Computed values

At the HSE06 level, the (010) surface of monoclinic CsSnCl3 in P21/c (ending in half a plane of Cs over SnCl, from the bulk band edges) shows an electron affinity (EA) of 1.96 eV. As measured, CsSnCl3 (Pm-3m) has an electron affinity of 3.47 eV (film, IPES aligned with DFT DOS).

At the r2SCAN level, the (110) face of NdP5 in P21/m (top layer a half layer of P, then NdP, from the bulk band edges) (remark: 4f levels left out) shows an electron affinity (EA) of 4.44 eV.

At the r2SCAN level, the (031) face of ordered Ge0.3125Si0.6875 in P1 (top layer Ge5Si11, then Ge5Si11, from the bulk band edges) shows an electron affinity (EA) of 4.23 eV.

At the r2SCAN level, the (010) face of LiZnPO4 in Pna21 (top layer O, then LiZnPO2, from the bulk band edges) shows an electron affinity (EA) of 2.88 eV.

According to HSE06, the (100) face of NbCl4 in C2/m (top layer Cl, then Cl and 2 Cl, from the bulk band edges) has an electron affinity (EA) of 5.08 eV.

At the r2SCAN+rVV10 level, the (103) face of Sr8Bi4OF2 in I4/mmm (top layer SrO, then Sr, from the bulk band edges) shows an electron affinity (EA) of 1.06 eV.

At the HSE06 level, the (112) face of HP3-SiS2 (top layer a half layer of S, then Si, from the bulk band edges) shows an electron affinity (EA) of 3.13 eV.

According to HSE06, the (310) face of Mg3NiO4 in Pm-3m (top layer a half layer of Mg2O2, then MgO (out of MgNiO2) and Mg2O2, from the bulk band edges) has an electron affinity (EA) of 0.66 eV.

At the HSE06 level, the (10-1) face of BiAs3S6 in P21/m (top layer As, then S, from the bulk band edges) shows an electron affinity (EA) of 4.02 eV.

According to r2SCAN+rVV10, the (100) face of BiCuSe2 in Pnma (top layer Se, then Se and Bi, from the bulk band edges) has an electron affinity (EA) of 3.90 eV.

According to HSE06, the (10-11) face of SrAs2O6 in P63/mcm (top layer O, then O and As, from the bulk band edges) has an electron affinity (EA) of 3.46 eV.

According to r2SCAN+U, the (010) face of Ca2MnVO6 in P21/m (top layer 2 O, then MnV, from the bulk band edges) has an electron affinity (EA) of 5.47 eV.